Calculated properties

## HfPtSe₆Sn in R3, rhombohedral
PET-OMat-S+D3(BJ) (machine-learned potential) results
remark: doubtful: it relaxed to a cell whose proportions differ from the given one's by over 8%
elastic tensor component C44: 14.43 GPa
Poisson's ratio (Voigt–Reuss–Hill average): 0.369

## AuNi₂Sc₄Zn in R3̄m, rhombohedral
WC results
calculated energy band gap: 0.00 eV

## BaS₄SnSr in I4mm, tetragonal
GGA-PBEsol results
reciprocal of the direction-averaged inverse hole effective mass: 0.798 m0

## Li in Im-3m
r2SCAN+D3(BJ) results
mean atomic volume: 20.2 Å³/atom
experiment: volume = 21.61 Å³/atom (293 K, diffraction)

## Be₃Mg₄S₆Se in R3m, rhombohedral
PET-OMat-S (machine-learned potential) results
mean atomic volume: 19.7 Å³/atom

## CFe₂ScTi in P4/mmm, tetragonal
HSE03 results
remark: doubtful: a missing or small moment may come from starting with too little spin, or none
density of electronic states g(E) within roughly 0.2 eV on either side of the Fermi level: 0.712 states/eV per atom

## Rb2K2AgAuP2 in Pm, +0.75% biaxial strain in the (010) plane
GGA-PBEsol results
energy difference ΔE with respect to the unstrained lattice: 0.442 meV/atom
mean in-plane stress (negative in compression): 0.342 GPa

## Al₅Sb₃Se₃ in Pmm2, orthorhombic, +2.4% [010] uniaxial strain
SevenNet-l3i5 (machine-learned potential) results
mean atomic volume: 29.8 Å³/atom

## In₂Te in P6₃/mmc, hexagonal
LDA results
mean atomic volume: 29.4 Å³/atom

## BaFe4O7 in P63/m, +2.25% uniaxial strain along [1-100]
GGA-PBEsol results
remark: not the ground state
density of electronic states g(E) within roughly 0.4 eV on either side of the Fermi level: 0.709 states/eV per atom
spin polarisation of the electronic states near the Fermi level: -56.69 %
highest spin moment of any atom: 3.385 Bohr magnetons

## Cu₂GeTe₄Zn in Ama2, orthorhombic
HSE results
remark: doubtful: it includes the strain energy of another functional's geometry
relative energy vs. I4̄ ordering: 83.03 meV/atom

## CsO₃RbSn₂ in R3̄m, rhombohedral, +3.6% shear deformation between [11̄00] and [0001]
HSE results
calculated energy band gap: 1.82 eV